Calculated properties

| Formula | Symmetry | Case | Theory | Remark | Result | measured |
|---|---|---|---|---|---|---|
| Nb3Mo3PbGe | R3 | - | HSE06 hybrid DFT | - | volume per atom 16.7 Å³ per atom | - |
| rhombohedral cadmium metastannate (CdSnO3) | No. 155 | - | PBEsol+D3(BJ) | - | lowest optical-branch frequency at the BZ center (negative for an imaginary mode) 95.04 cm⁻¹ | - |
| rhombohedral ordered In0.5Al0.5Sb | No. 160 | -1% biaxial strain in the (0001) plane | DFT (PBEsol) | - | harmonic average of the effective mass of holes over crystal directions 0.080 m_0; E(ε) − E(0) 2.046 meV/atom; mean in-plane stress σ∥ (positive = tensile) -1.038 GPa | - |
| rhombohedral CdS6Zn5 | No. 146 | +1.5% uniaxial strain along [11-20] | SOGGA | - | calculated band gap 1.71 eV | - |
| orthorhombic C5H5BrClN | No. 29 | at 1 GPa | DFT-LDA | doubtful | harmonic average of the effective mass of holes over crystal directions 3.509 m_0 | - |
| trigonal BaHfO8Sb2 | No. 164 | - | r2SCAN meta-GGA | - | volume per atom 17.8 Å³ per atom | - |
| orthorhombic Bi2Ca2S7 | No. 74 | - | r2SCAN meta-GGA | - | calculated band gap 0.00 eV | - |
| trigonal AsGaIn5P5 | No. 156 | - | GFN1-xTB (tight binding) | - | Hill shear modulus 24.84 GPa; E_VRH 66.22 GPa; elastic modulus C11 102.3 GPa; elastic modulus C12 47.64 GPa; elastic modulus C13 44.89 GPa; elastic modulus C33 116.4 GPa | - |
| Fe2PdMn6 | C2/m | -0.8% biaxial strain in the (001) plane | r2SCAN meta-GGA | not the ground state; doubtful | net magnetization 0.27 μB/atom | - |
| tetragonal ordered Ge0.5Si2.5N4 | No. 82 | - | vdW-DF3-opt2 | - | formation energy per atom -0.99 eV atom⁻¹ | - |
| BaCdPt | P4/nmm | - | r2SCAN meta-GGA | - | cell parameter a 4.525 angstrom; length of lattice vector c 8.018 angstrom; mass per unit volume 8.997 g/cm^3; avg. NN distance rNN 3.029 angstrom; minimum first-shell distance around Pt 2.869 angstrom; longest center-to-vertex distance in the Pt coordination polyhedron 2.869 angstrom | - |
| trigonal Pb3S4Se2Sn3 | No. 156 | -2% uniaxial strain along [11-20] | r2SCAN+SOC | doubtful: the cells may differ in a second way, such as a distortion that only some of them made, so their differences needn't come from the stated change | E(ε) − E(0) 1.000 meV/atom | - |
| tetragonal lanthanum copper oxysulfide (LaCuOS) | No. 129 | on the lattice of LaCuOSe | DFT-LDA | - | harmonic average of the effective mass of holes over crystal directions 0.803 m_0 | - |
| rhombohedral Be4HgSe2Te3 | No. 160 | - | MACE-MPA-0+D3(BJ) (machine-learned potential) | - | elastic modulus C44 16.88 GPa; Poisson's ratio from the Hill-averaged bulk and shear moduli 0.343; vL (polycrystal) 3.920 km s⁻¹; polycrystalline transverse sound velocity 1.918 km s⁻¹; Debye temperature (elastic) 229.7 K | - |
| rhombohedral HgInN3O6 | No. 146 | - | r2SCAN meta-GGA | - | electron band mass 0.50 m_0 | - |
| Cs4AuI2Cl | P-1 | - | r2SCAN meta-GGA | doubtful | harmonic average of the effective mass of holes over crystal directions 3.412 m_0 | - |
| InSb | Cmcm | +1% biaxial strain in the (010) plane, other dimensions held | HSE06 hybrid DFT | - | calculated band gap 0.00 eV | unstrained InSb (zincblende, F-43m): band gap 0.18 eV (298 K) |
| tetragonal K2O7SrTa2 | No. 139 | -2% uniaxial strain along [110] | r2SCAN meta-GGA | - | harmonic average of the effective mass of holes over crystal directions 1.979 m_0; E(ε) − E(0) 4.014 meV/atom; applied uniaxial stress (σ > 0 for tension) -4.476 GPa | - |
| monoclinic NiSeTl | No. 12 | - | PET-OMat-S (machine-learned potential) | - | formation energy per atom -0.22 eV atom⁻¹ | - |
| Zn2AuGaSe4 | I-42m | - | PET-MAD-S 1.6 (machine-learned potential) | - | volume per atom 23.6 Å³ per atom | - |
| cubic perovskite cesium tantalate | - | - | r2SCAN meta-GGA | doubtful | harmonic average of the effective mass of holes over crystal directions 0.620 m_0 | - |
| trigonal silicon telluride (Si2Te3) | No. 162 | +0.75% shear strain between [1-100] and [11-20] | r2SCAN+rVV10 | - | density of states within about 0.2 eV of the Fermi energy 0.352 states/eV per atom; E(ε) − E(0) 0.138 meV/atom; τ_shear 0.204 GPa | - |
| orthorhombic BaNiPb2 | No. 63 | -0.5% uniaxial strain along [100] | HSE06 hybrid DFT | - | volume per atom 28.1 Å³ per atom | - |
| cubic AlCoRuZr | No. 216 | on the lattice of ZrRuCoGa | DFT (PBEsol) | - | bulk modulus B0 197 GPa | - |
| tetragonal BeCaO2 | No. 122 | - | DFT (PBEsol) | - | lowest optical-branch frequency at the BZ center (negative for an imaginary mode) 164.1 cm⁻¹ | - |
| cubic Cl6NbV | No. 225 | - | DFT (PBEsol) | - | volume per atom 27.0 Å³ per atom | - |
| tetragonal Fe4Pd3Pt | No. 139 | - | PET-OMat-S (machine-learned potential) | - | elastic modulus C44 163.8 GPa; Poisson's ratio from the Hill-averaged bulk and shear moduli 0.058; vL (polycrystal) 4.688 km s⁻¹; polycrystalline transverse sound velocity 3.211 km s⁻¹; Debye temperature (elastic) 442.7 K | - |
| tetragonal CoFePt6 | No. 139 | - | SevenNet-0 (machine-learned potential) | - | volume per atom 14.6 Å³ per atom | - |
| HfZrV2Se2Te6 | Pm | - | MVS | - | net magnetization 0.22 μB/atom | - |
| triclinic C14H14Cl2N2OZn | No. 2 | - | HSE06+D3 | - | cell parameter a 7.837 angstrom; b lattice parameter 9.091 angstrom; length of lattice vector c 10.42 angstrom; mass per unit volume 1.635 g/cm^3; avg. NN distance rNN 1.233 angstrom | a = 7.981, b = 16.462, c = 19.508 Å (single crystal, 293 K, single-crystal X-ray diffraction, on the paper's own axes) |
| Cu3VSSe3 | R3m | - | HSE06 hybrid DFT | - | calculated Eg (direct) 2.149 eV; Hill shear modulus 20.96 GPa; E_VRH 52.29 GPa; elastic modulus C11 61.50 GPa; elastic modulus C12 19.18 GPa; elastic modulus C13 23.19 GPa | - |
| Cu2ZnSiSe4 | Pmn21 | at 2 GPa | r2SCAN meta-GGA | - | volume per atom 20.6 Å³ per atom | - |